DFT results

| Compound | Space group | Case | Theory | Remark | Result | measured |
|---|---|---|---|---|---|---|
| face-centered cubic Ta | - | - | r2SCAN meta-GGA | - | density 16.08 g/cc; mean nearest-neighbor separation 2.978 Å; lattice constant a 4.212 Å; minimum distance from Ta to any other atom 2.978 Å | Ta (Im-3m): density = 16600 kg/m³ (at STP) |
| Sb2PTe3 | Cm | uniaxial [001] strain of +1% | B3LYP | - | calculated VBM–CBM gap 0.00 eV | - |
| Rb2CdPbTe4 | I-42m | - | DFT (PBEsol) | - | heat of formation -0.54 eV atom⁻¹ | - |
| Cs2BiF6 | Fm-3m | - | DFT (PBEsol) | doubtful: the average over energy may be far from the value at the Fermi level itself, and can even change the other way | average DOS within approximately ±0.2 eV of the Fermi level 0.538 states/eV per atom | - |
| PdCoPt2 | P4/mmm | - | DFT-LDA | - | average DOS within approximately ±0.2 eV of the Fermi level 1.509 states/eV per atom; average vF 2.968 10⁵ m/s; degree of spin polarisation around EF -43.54 %; maximum local spin moment 1.854 μB | - |
| Nb6MoPd | Pmmm | - | r2SCAN meta-GGA | - | average DOS within approximately ±0.4 eV of the Fermi level 0.796 states/eV per atom; energy relative to the I4/mmm ordering -25.77 meV per atom | - |
| C12O12Ru4S4 | I-43m | at 3 GPa | r²SCAN+rVV10 | - | calculated smallest direct gap 2.856 eV | - |
| Mo2N | P-31m | - | r2SCAN meta-GGA | - | atomic volume 12.2 Å3/atom | Mo2N (I41/amd): volume = 11.76 Å³/atom (diffraction) |
| MgCdSi2As4 | Aem2 | - | PET-MAD-S 1.6 (machine-learned potential) | - | transverse sound velocity vt of the polycrystalline aggregate 2.584 km s⁻¹; θD^el 297.8 K | - |
| CoNb2O6 | P42/mnm | - | r2SCAN meta-GGA | - | net spin moment 0.33 μB per atom | - |
| Nb7Ni6 μ phase | - | uniaxial [1-100] strain of -1% | PET-OMAD-S (machine-learned potential) | - | strain energy Es 0.852 meV per atom; applied uniaxial stress (σ > 0 for tension) -1.917 GPa | - |
| V5Co | Cmmm | +1.5% biaxial strain in the (001) plane | MEAM (force field) | - | atomic volume 13.2 Å3/atom | - |